First-principles data

## β-Si3N4 (space group P63/m), +3% (11-20) biaxial strain, out-of-plane dimension fixed
DFT (PBEsol) results
computed smallest direct gap: 3.997 eV
experimental value: unstrained Si3N4 (cubic spinel, Fd-3m): band gap 4.8 eV (powder, soft X-ray absorption and emission spectroscopy)

## In2PAs (space group P-4m2)
PET-OMat-S (machine-learned potential) results
volume: 28 Å³ per atom

## trigonal NiAgIn (space group P3m1), [1-100] axis strained uniaxially by +1%
DFT (PBEsol) results
density of states within about 0.2 eV of the Fermi level: 0.488 states/eV per atom
energy relative to the unstrained cell: 0.235 meV/atom
uniaxial stress, positive in tension: 0.210 GPa

## cubic LiPd7 (space group Fm-3m)
DFT-LDA results
longitudinal speed of sound in a polycrystal: 5.000 km/s
transverse speed of sound in a polycrystal: 2.364 km/s
elastic Debye temperature: 330.1 K

## cubic Sn3C5 (space group P-43m)
LAK results
volume: 13 Å³ per atom

## tetragonal WMoO6 (space group P4cc), -1.5% (100) biaxial strain, out-of-plane dimension fixed
PBE0@PBE results
computed band gap: 3.1 eV

## tetragonal In2GaAlSb4 (space group P-4m2), [001] axis strained uniaxially by +2%
MACE-MPA-0 (machine-learned potential) results
energy relative to the unstrained cell: 1.444 meV/atom
uniaxial stress, positive in tension: 0.725 GPa

## rock-salt LiCl (space group Fm-3m), pressurized to 3 GPa
DFT (r2SCAN) results
volume: 15 Å³ per atom
experimental value: LiCl (Fm-3m) at ambient pressure: volume 17.00 Å³/atom (diffraction)

## hexagonal BiNbSi2 (space group P63mc)
PBE+D3(BJ) results
volume: 26 Å³ per atom

## tetragonal Pb2HfNbO6 (space group P4/mmm), (110) plane strained biaxially by +1.2%
DFT (PBEsol) results
strain normal to the (110) plane: -0.739 %

## monoclinic NaCoZr2Cl11 (space group C2/m)
DFT (PBEsol) results
largest spin moment on one atom: 2.425 μB

## tetragonal Na2PdH2 (space group I4/mmm)
WC results
density of states within about 0.2 eV of the Fermi level: 0.082 states/eV per atom

## tetragonal SnZn2PAs (space group P4mm)
PET-OMat-S (machine-learned potential) results
energy of formation: 0.0 eV per atom

## MoSeTe, 2D sheet
hybrid DFT (HSE06) results
remark: doubtful
ionization potential: 5.9 eV

## rock-salt RbH (space group Fm-3m)
DFT (PBEsol) results
volume: 26 Å³ per atom
experimental value: volume 27.50 Å³/atom (diffraction)

## Ga2Se2Te, sheet
DFT (PBE) results
density of states at the Fermi level: 0.274 states/eV per atom

## K4ZnP2 (space group R-3m), +1% biaxial strain in the (0001) plane, other dimensions held
HSE06@PBE results
computed smallest direct gap: 1.589 eV

## tetragonal Ba3HfZr2O9 (space group P4/mmm)
DFT (PBE) results
mean electron mass: 0.51 electron masses

## cuprite (Cu2O)
DFT-LDA results
remark: doubtful
longitudinal speed of sound in a polycrystal: 4.920 km/s
transverse speed of sound in a polycrystal: 0.653 km/s
elastic Debye temperature: 97.01 K
experimental value: longitudinal speed of sound 4.5 km/s (single crystal), Debye temperature 188 K (cuprite, 298 K)

## rhombohedral Rb2PbSeSO6 (space group R-3m)
DFT (r2SCAN) results
volume: 18 Å³ per atom

## trigonal ZrSnS3Se (space group P3m1), pressurized to 3 GPa
GW (G0W0@PBE) results
computed smallest direct gap: 1.978 eV

## In3Ga2Sb5 (space group R3m), +1.5% biaxial strain in the (0001) plane, other dimensions held
DFT-LDA results
computed band gap: 0.0 eV

## O3-type NaCrS2 (space group R-3m)
DFT (PBE) results
net moment: 0.8 μB per atom

## cubic PbNbO3 (space group Pm-3m)
DFT-LDA results
density of states within about 0.2 eV of the Fermi level: 0.397 states/eV per atom